{"compound": "orthorhombic CaVO3", "space_group": "Pnma", "system": "at 2 GPa", "method": "r²SCAN", "length of lattice vector a [Å]": 5.340, "cell parameter along the b axis [Å]": 7.499, "unit cell dimension c [Å]": 5.298, "density ρ [g/cm³]": 4.352, "mean nearest-neighbour distance [Å]": 1.999, "shortest Ca–X distance (X in the first shell) [Å]": 2.358, "measured": "CaVO3 (orthorhombic GdFeO3-type perovskite, Pnma): b = 7.543 Å (four-axes X-ray diffraction, on the paper's own axes); CaVO3 (perovskite type, Pnma) at ambient pressure: density 4.291 g/cm³ (X-ray cell volume)"}
{"compound": "FeCo3Pt", "space_group": "P21/m", "method": "GGA-PBEsol", "longitudinal wave speed cL in a polycrystal [km/s]": 5.415, "aggregate shear-wave velocity VS [km/s]": 2.827, "Debye temperature (elastic) [K]": 415.2}
{"compound": "monoclinic CoRhScSi2", "space_group": "#5", "method": "PET-OMat-S (machine-learned potential)", "volume [Å3/atom]": 14.7}
{"compound": "monoclinic ZrCu2Cs2Te4", "space_group": "#3", "system": "C222-ordered, unlike-pair fraction 100%", "method": "r²SCAN", "volume [Å3/atom]": 34.2}
{"compound": "tetragonal FeW2B2", "space_group": "#127", "method": "GGA-PBEsol", "ΔEf [eV per atom]": -0.44}
{"compound": "orthorhombic Al3CuPtNi", "space_group": "#25", "system": "under an applied pressure of 2.5 GPa", "method": "r²SCAN", "length of lattice vector a [Å]": 4.172, "cell parameter along the b axis [Å]": 4.174, "unit cell dimension c [Å]": 5.388, "density ρ [g/cm³]": 7.048, "mean nearest-neighbour distance [Å]": 2.447, "shortest Al–X distance (X in the first shell) [Å]": 2.459}
{"compound": "MoP2", "space_group": "Cmc21", "system": "+1.5% uniaxial strain along [100]", "method": "GGA-PBEsol", "computed band gap Eg [eV]": 0.00, "measured": "unstrained MoP2 (orthorhombic Cmc21): band gap 0 eV (metallic, no gap)"}
{"compound": "monoclinic SnGeSTe", "space_group": "#6", "system": "under uniaxial strain of -1.5% in the [010] direction", "method": "GGA-PBEsol", "remark": "doubtful: the gap is so narrow that the bands may be inverted", "electron effective mass m* [m₀]": 0.28}
{"compound": "trigonal C6H10O3", "space_group": "#145", "system": "under an applied pressure of 4 GPa", "method": "rVV10", "volume [Å3/atom]": 7.1, "measured": "C6H10O3 (P32) at ambient pressure: volume 8.81 Å³/atom (180 K, diffraction)"}
{"compound": "rhombohedral GaInAg2La4", "space_group": "#166", "method": "PET-OMat-S (machine-learned potential)", "softest optical mode frequency at q = 0 (negative if unstable) [cm⁻¹]": 34.02}
{"compound": "orthorhombic Cd3BeTeS3", "space_group": "#38", "method": "PET-OMAD-S+D3(BJ) (machine-learned potential)", "Voigt–Reuss–Hill shear modulus [GPa]": 19.89, "polycrystalline Young's modulus (Hill) [GPa]": 54.04, "Poisson's ratio (Hill)": 0.358, "longitudinal wave speed cL in a polycrystal [km/s]": 4.198, "aggregate shear-wave velocity VS [km/s]": 1.972, "Debye temperature (elastic) [K]": 231.9}
{"compound": "antifluorite K2O", "space_group": "Fm-3m", "method": "AM05", "bulk modulus [GPa]": 29}
{"compound": "orthorhombic Ga4BAs2Sb3", "space_group": "#44", "method": "r²SCAN-L", "remark": "doubtful: it includes the strain energy of another functional's geometry", "ΔEf [eV per atom]": -0.13}
{"compound": "trigonal AlGeP", "space_group": "#156", "method": "LDA", "hole eff. mass (directional harmonic avg.) [m₀]": 0.161, "median photon energy of the optical transitions [eV]": 4.044}
{"compound": "monoclinic Fe3TiHfSb2", "space_group": "#8", "system": "Cm atomic arrangement", "method": "HSE", "computed band gap Eg [eV]": 1.80}
{"compound": "tetragonal Rh2NpGe2", "space_group": "#139", "system": "+0.5% biaxial strain parallel to (110)", "method": "HSE", "computed band gap Eg [eV]": 0.00}
{"compound": "chalcopyrite silver selenogallate", "system": "[001]–[110] shear strain: +1.12%", "method": "HSE", "mean nearest-neighbour distance [Å]": 2.481, "shortest Se–X distance (X in the first shell) [Å]": 2.421, "maximum distance from Se to its first-shell neighbors [Å]": 2.667}
{"compound": "Ti3V3MoCo", "space_group": "R-3", "method": "MACE-MPA-0 (machine-learned potential)", "bulk modulus [GPa]": 125}
{"compound": "Hf2FeCu3Al2", "space_group": "P3m1", "method": "HSE", "remark": "doubtful: it includes the strain energy of another functional's geometry", "ΔEf [eV per atom]": -0.11}
{"compound": "hexagonal ZnCdSSe", "space_group": "#186", "system": "-2% biaxial strain parallel to (10-10)", "method": "HSE", "volume [Å3/atom]": 23.8}
{"compound": "rhombohedral Mg7Se6Te", "space_group": "#160", "method": "WC", "remark": "doubtful: it includes the strain energy of another functional's geometry", "ΔEf [eV per atom]": -1.18}
{"compound": "TaSiGe", "space_group": "P3112", "method": "LDA (VWN)", "remark": "doubtful: the average over energy may be far from the value at the Fermi level itself, and can even change the other way", "electronic density of states near the Fermi level (within about 0.2 eV) [states/eV per atom]": 0.355}
{"compound": "CsKBi3", "space_group": "Fmmm", "method": "HSE", "electronic density of states near the Fermi level (within about 0.2 eV) [states/eV per atom]": 0.161}
{"compound": "rhombohedral FeMn3Hf2", "space_group": "#166", "method": "r²SCAN", "magnetization M [μB/atom]": 0.94}
{"compound": "tetragonal AlZnMg2", "space_group": "#99", "method": "GGA-PBEsol", "ΔEf [eV per atom]": 0.01}
{"compound": "cubic AlNi2Ga", "space_group": "#225", "method": "GGA-PBEsol", "bulk modulus [GPa]": 175}
{"compound": "rhombohedral ZnCa4S5", "space_group": "#166", "method": "vdW-DF-cx", "hole eff. mass (directional harmonic avg.) [m₀]": 0.546}
{"compound": "triclinic InNaSb", "space_group": "#1", "method": "HLE16", "remark": "doubtful", "electron effective mass m* [m₀]": 0.30}
{"compound": "W", "space_group": "Im-3m", "system": "-1.5% uniaxial strain along [110], other dimensions held", "method": "EAM (force field)", "E_strain [meV/atom]": 5.903, "stress along the uniaxial loading direction (positive for tension) [GPa]": -8.280}
{"compound": "orthorhombic AlLa2Si2", "space_group": "#71", "system": "lattice parameters set to Sc2AlSi2 values", "method": "r²SCAN", "mean nearest-neighbour distance [Å]": 2.569, "average La-site bond length (15 nearest neighbors) [Å]": 3.132}
{"compound": "Mn2IrRu2PtAl2", "space_group": "P-4m2", "method": "SevenNet-0 (machine-learned potential)", "softest optical mode frequency at q = 0 (negative if unstable) [cm⁻¹]": 51.27}
{"compound": "triclinic CrInBF6", "space_group": "#1", "system": "120-degree spiral spin configuration", "method": "LDA+U", "largest atomic spin magnetic moment [μ_B]": 3.778, "magnetic energy difference ΔE vs. the FM-start calculation [meV per Cr atom]": -0.104}